DFT results

simple cubic Ge (space group Pm-3m) by optB88-vdW (remark: doubtful: the k-mesh, or the interpolation on it, may be too coarse) → G_H 22.74 GPa, Young's modulus E in the Hill approximation 60.47 GPa, C11 134.5 GPa, C12 21.37 GPa; vs experiment: Ge (Fd-3m): shear modulus 54.8 GPa, Young's modulus 130.3 GPa (298 K, quasi-isotropic)
InBSb2 (space group #160) by MACE-MPA-0 (machine-learned potential) → G_H 14.35 GPa, Young's modulus E in the Hill approximation 38.33 GPa, C11 51.37 GPa, C12 18.81 GPa, C13 56.79 GPa, C33 119.8 GPa
ordered LiCl0.5Br0.5 (space group #166) by SevenNet-0 (machine-learned potential) → G_H 15.80 GPa, Young's modulus E in the Hill approximation 39.85 GPa, C11 51.08 GPa, C12 17.42 GPa, C13 14.48 GPa, C33 55.10 GPa
ScCu2GaO4 (scandium copper gallium oxide) (space group #12) by SevenNet-0+D3(BJ) (machine-learned potential) → G_H 41.38 GPa, Young's modulus E in the Hill approximation 113.0 GPa, polycrystalline Poisson's ratio ν (Hill average) 0.366, aggregate compressional wave velocity V_P 6.069 km/s, polycrystalline shear wave velocity 2.794 km/s, θ_D from the mean sound velocity 409.7 K
Nb3VO8 (niobium vanadium oxide) (space group #65) by PET-OMat-S (machine-learned potential) → G_H 79.51 GPa, Young's modulus E in the Hill approximation 208.3 GPa, polycrystalline Poisson's ratio ν (Hill average) 0.310, aggregate compressional wave velocity V_P 7.422 km/s, polycrystalline shear wave velocity 3.895 km/s, θ_D from the mean sound velocity 565.1 K
In5YN6 (indium yttrium nitride) (space group #157) by GFN1-xTB (tight binding) → G_H 22.50 GPa, Young's modulus E in the Hill approximation 60.00 GPa, C11 116.7 GPa, C12 60.08 GPa, C13 29.30 GPa, C33 86.25 GPa
RuNiSi (ruthenium nickel silicide) (space group #216) by r²SCAN → G_H 8.15 GPa, Young's modulus E in the Hill approximation 24.15 GPa, C11 228.2 GPa, C12 200.5 GPa, C44 5.62 GPa
Fe5Rh4Ni intermetallic (space group #83) by MACE-MPA-0 (machine-learned potential) → G_H 51.04 GPa, Young's modulus E in the Hill approximation 140.7 GPa, C11 275.3 GPa, C12 125.9 GPa, C13 178.5 GPa, C33 216.2 GPa
ScGa2AlO6 (scandium gallium aluminum oxide) (space group #146) by SevenNet-0 (machine-learned potential) → G_H 82.92 GPa, Young's modulus E in the Hill approximation 218.3 GPa, C11 340.5 GPa, C12 163.6 GPa, C13 120.9 GPa, C33 303.6 GPa
HfTaC2 (space group Cm) by PET-OMAD-S (machine-learned potential) → G_H 168.0 GPa, Young's modulus E in the Hill approximation 417.2 GPa, polycrystalline Poisson's ratio ν (Hill average) 0.242, aggregate compressional wave velocity V_P 5.969 km/s, polycrystalline shear wave velocity 3.484 km/s, θ_D from the mean sound velocity 509.7 K; vs experiment: HfTaC2 (alloy, Fm-3m): Young's modulus 559.3 GPa
Fe5Co3B4 (iron cobalt boride) (space group #8) by MACE-MPA-0 (machine-learned potential) → G_H 145.2 GPa, Young's modulus E in the Hill approximation 362.2 GPa, polycrystalline Poisson's ratio ν (Hill average) 0.247, aggregate compressional wave velocity V_P 7.447 km/s, polycrystalline shear wave velocity 4.316 km/s, θ_D from the mean sound velocity 689.1 K
lanthanum scandium oxide (space group #10) by MACE-MPA-0 (machine-learned potential) → G_H 43.01 GPa, Young's modulus E in the Hill approximation 113.3 GPa